crystal, symmetry, system, method, remark, result, lab value
TaNbO5, P21/m, +2.25% shear strain between [100] and [010], GGA-PBEsol, -, effective mass of electrons 0.56 mₑ, -
HfCrCN, P3m1, -, revPBE, -, electronic density of states near the Fermi level (within about 0.2 eV) 0.412 states/eV per atom; ⟨vF⟩ 3.070 10⁵ m/s, -
CoGe2 (cobalt digermanide), I4/mmm, -, RPBE, -, ΔHf 0.21 eV/atom, -
Sn5SbAs6, Cm, "under biaxial strain of +1% in the (100) plane, other dimensions fixed", PET-OMAD-S (machine-learned potential), -, "E(ε) − E(0) 1.627 meV/atom; average in-plane normal stress (+ tensile, − compressive) 1.042 GPa", -
Ta2MoCo9, R3m, -, WC, -, electronic density of states near the Fermi level (within about 0.4 eV) 0.987 states/eV per atom, -
Cd3HgSe2Te2, Pmm2, -3% (001) biaxial strain, DFT-LDA, -, unit-cell edge length a 4.291 Å; cell parameter along the b axis 4.295 Å; unit-cell parameter c 12.92 Å; D_calc 6.632 g/cm³; avg. NN distance rNN 2.668 Å; shortest center-to-vertex distance in the Te coordination polyhedron 2.750 Å, -
BAlN2, P-4m2, "under biaxial strain of -1.5% in the (001) plane, other dimensions fixed", PET-OMAD-S (machine-learned potential), -, "E(ε) − E(0) 6.904 meV/atom; average in-plane normal stress (+ tensile, − compressive) -9.422 GPa", -
Ge4NF4Cl, Cm, -, rVV10, -, ΔHf -1.39 eV/atom, -
SnSi5, P3m1, -, GGA-PBE, -, lowest q = 0 optical phonon frequency ν_opt (minus sign if imaginary) 67.14 cm-1, -
Eu3Rh3Sb4, I-43d, -, PBE+U, -, ΔHf -0.63 eV/atom, -
Zn2SnGeO6, R3, +2.25% (0001) biaxial strain, MACE-MPA-0 (machine-learned potential), -, volume per atom 11.5 Å³ per atom, -
2H-WSe2, P63/mmc, -, HSE06@PBE, -, computed band gap 1.39 eV, band gap = 1.2 eV (indirect)
Ba2ZrTiO6, Amm2, -, HSE06 hybrid DFT, -, computed Eg (direct) 4.703 eV, -
Ca2Br3Cl, Pm, +2.4% axial strain in the [001] direction, GGA-PBEsol, -, "E(ε) − E(0) 0.851 meV/atom; uniaxial stress (+ tensile, − compressive) 0.404 GPa", -
Hf2ZrMoO8, Pmm2, -, GGA-PBEsol, -, max. atomic spin moment ms 1.711 μ_B, -
Ga2Se2Te, R3m, -, rev-vdW-DF2, -, volume per atom 23.8 Å³ per atom, Ga2Se2Te (I41md): volume = 28.26 Å³/atom (diffraction)
TaWO4, Cmmm, -, PET-MAD-S 1.6 (machine-learned potential), -, B0 277 GPa, -
ZrNiGeSi, Pmn2_1, -, PET-OMat-S (machine-learned potential), -, lowest q = 0 optical phonon frequency ν_opt (minus sign if imaginary) 72.39 cm-1, -
AgTaO3 (silver tantalate), R-3c, "+1.5% [0001] uniaxial strain, lateral dimensions fixed", LDA (VWN), -, computed Eg (direct) 1.792 eV, -
InF3, Pm-3m, on the lattice of ScF3, GGA-PBEsol, -, Voigt–Reuss–Hill shear modulus 36.55 GPa; polycrystalline Young's modulus (Hill) 100.8 GPa; C11 333.1 GPa; C12 42.15 GPa; C44 6.72 GPa, -
MgO (magnesia), -, -, GGA-PBEsol, doubtful, Poisson's ratio from the Hill-averaged bulk and shear moduli 0.186; longitudinal wave speed cL in a polycrystal 9.532 km/s, "Poisson's ratio = 0.185 (rock salt, 300 K, Hill average of single-crystal constants, ultrasonic pulse), longitudinal speed of sound = 9.5 km/s (298 K)"
SrCd2O3, Cmmm, -, GGA-PBEsol, -, volume per atom 16.1 Å³ per atom, -
hcp magnesium metal, P6_3/mmc, -, GGA-PBEsol, without LO-TO splitting, highest phonon wavenumber at q = 0 (without LO–TO splitting) 251 cm-1, "highest zone-centre phonon = 7.23 THz, or 241 cm⁻¹ (hcp, 290 K, Γ3+ mode, from force-constant fit to measured phonon data)"
cubic lithium bismuthide, -, -, r2SCAN meta-GGA, -, ΔHf -0.65 eV/atom, formation enthalpy = -0.607 eV/atom